Ni6Pd2CoFe3 (P4mm), biaxial ε_∥ = +1%, (110) plane by HSE -> calculated band gap 0.00 eV
IrCoCu2Al6 (P3m1), +4.5% shear strain between [0001] and [1-100] by DFT-LDA -> calculated band gap 0.00 eV
MoK2OCl5 (I4mm) by LAK -> calculated band gap 1.72 eV
LiYI4 (P-1) by MN12-SX -> calculated band gap 3.41 eV
Mo2WSi2C5 (P3m1) by MS2 -> calculated band gap 0.00 eV
Fe3Ru5 (P2/m) by HSE -> calculated band gap 0.00 eV
HfTiS3Se (Cm), +1.8% shear strain between [001] and [010] by GW (G0W0 from HSE06) -> calculated band gap 1.18 eV
RuTaK2O6 (Fm-3m) by r²SCAN (remark: not the ground state) -> calculated band gap 0.00 eV
C6H13ClN2 (Cmc21), at 1 GPa by r²SCAN+D3(BJ) -> calculated band gap 5.23 eV
Re3Si (Pm-3n) by HISS -> calculated band gap 0.00 eV
C18H10F3NO6S4 (P-1), at 1 GPa by M06-HF -> calculated band gap 6.72 eV
C22H25Br2NO2S2Sn (P-1) by RS-DDH -> calculated band gap 3.50 eV
AlPdPtPr (P63mc) by GGA-PBEsol -> calculated band gap 0.00 eV
ZrVSi2O7 (C2), spins ferromagnetic by RS-DDH -> calculated band gap 3.32 eV
Sc4PdPt2Ga (R-3m) by WC -> calculated band gap 0.00 eV
Ag3AuCd2O8 (P-1), -2.4% biaxial strain in the (010) plane by HSE -> calculated band gap 2.09 eV
PtCa2O4 (Cmmm) by DD-PBE0 -> calculated band gap 3.68 eV
Rb2Sn2AsBi (P3m1), with the lattice vectors of Rb2Sn2SbBi by r²SCAN -> calculated band gap 0.20 eV
Cu4TaMg (F-43m), biaxial ε_∥ = +1.5%, (001) plane by GGA-PBEsol -> calculated band gap 0.00 eV
Y4AsSb2Se (Imma), Imma order with 62% unlike pairs by r²SCAN -> calculated band gap 0.00 eV
1T-SiTe2, [1-100] axis strained uniaxially by +1.2% by r²SCAN+D4 -> calculated band gap 0.00 eV
TiTa2VN4 (P3m1) by rSCAN -> calculated band gap 0.00 eV
fluorite-type Sn2Pt by GW (G0W0 from PBE) -> calculated band gap 0.00 eV
AlIn5P6 (Pm), +2.25% biaxial strain in (010), no Poisson relaxation by HSE -> calculated band gap 1.37 eV
SnO2 (I-42d) by GGA-PBEsol -> calculated band gap 2.36 eV [experimental value: SnO2 (tetragonal): band gap 3.6 eV (bulk value)]
WCrB8 (Pmn21), external pressure of 8 GPa by HSE -> calculated band gap 0.00 eV
BeAg2SnSe4 (I-42m), +1% biaxial strain in the (001) plane by r²SCAN (remark: doubtful: the gap is so narrow that the bands may be crossed or inverted) -> calculated band gap 0.12 eV
stibnite Sb2S3 (Pnma), -0.75% uniaxial strain along [001] by HSE06+D3(BJ) -> calculated band gap 1.81 eV [experimental value: unstrained Sb2S3 (orthorhombic stibnite, Pnma): band gap 1.7 eV (single crystal, optical absorption)]
KRbC2O2 (Cmcm), [010] axis strained uniaxially by +1.5% by DFT-LDA -> calculated band gap 1.87 eV
Sr2Ti3O8 (C2/m) by HSE -> calculated band gap 4.52 eV
CdZnO2 (P3m1) by HSE -> calculated band gap 1.29 eV
SnPtSe3 (C2/m), +5.4% shear, axes [100] and [010] by HSE -> calculated band gap 1.56 eV